First-principles data

[r2SCAN+U+rVV10] potassium barium manganese bromide KBaMnBr5 [#15]: site moments (Mn) = 4.43 μB
[r²SCAN] Ti6CrCo5 [Cmmm]: site moments (Cr) = 0.17 μB
[r²SCAN] intermetallic LaScSn [#129]: site moments (La) = 0.35 μB, site moments (Sc) = 0.64 μB, site moments (Sn) = -0.06 μB
[r²SCAN] lanthanum copper iridium oxide La2CuIrO6 [#14]: site moments (Cu) = 0.58 μB, site moments (Ir) = 0.54 μB [experiment: La2CuIrO6 (triclinic double perovskite, P-1): ordered moment = 0.69 μB (for Cu, 1.6 K, neutron powder diffraction), ordered moment = 0.45 μB (for Ir, 1.6 K, neutron powder diffraction)]
[r²SCAN] Ni3Pd [I4/mmm]: site moments (Pd) = 0.30 μB
[r2SCAN+rVV10] rubidium yttrium neptunium sulfide Rb4YNp3S8 [#166]: site moments (Np) = 3.65 μB
[r²SCAN] scandium rhodium selenide Sc6RhSe2 [#189]: site moments (Rh) = 0.06 μB
[r²SCAN] Ni4Pt [Imma]: site moments (Pt) = 0.34 μB
[r2SCAN+rVV10] francium americium chloride Fr2AmCl6 [#139]: site moments (Am) = 5.08 μB
[r2SCAN+U+rVV10] cesium manganese bromide Cs3MnBr5 [#140]: site moments (Mn) = 4.40 μB
[r²SCAN] titanium gallium silicide Ti5Ga2Si [#140]: site moments (Ga) = -0.03 μB, site moments (Si) = -0.08 μB
[r²SCAN] potassium sodium fluoride K4NaF6 [#167]: site moments (F) = 0.17 μB
[r²SCAN] intermetallic Ti2MoMn3 [#123]: site moments (Ti) = -0.39 μB, site moments (Mo) = -0.22 μB
[r²SCAN] sodium lithium neptunium oxide Na2LiNpO4 [#10]: site moments (Np) = 1.71 μB
[r²SCAN] YSc2Ga2 [P4/mbm]: site moments (Y) = 0.10 μB
[r2SCAN+rVV10] thallium neptunium zirconium sulfide Tl3Np3ZrS8 [#166]: site moments (Np) = 3.58 μB, site moments (Zr) = 0.08 μB
[r²SCAN] LaV4Fe8 [I4/mmm]: site moments (La) = -0.32 μB, site moments (V) = -1.44 μB
[r2SCAN+rVV10] C22H30CuN4O14S2 [P-1]: site moments (Cu) = 0.64 μB
[r²SCAN] vanadium nickel germanide VNi6Ge [#123]: site moments (V) = 0.16 μB
[r²SCAN] NaMn2Cr3S8 [R3m]: site moments (Cr) = 2.73 μB
[r²SCAN] Sr4AgAu [P4/mmm]: site moments (Ag) = -0.04 μB, site moments (Au) = 0.07 μB
[r2SCAN+U] thallium indium vanadium fluoride Tl2InVF6 [#2]: site moments (V) = 1.53 μB
[r²SCAN] potassium ytterbium fluoride KYb2F7 [#65]: site moments (Yb) = 0.97 μB
[r2SCAN+rVV10] lithium protactinium tin chloride Li2PaSnCl8 [#2]: site moments (Pa) = 0.92 μB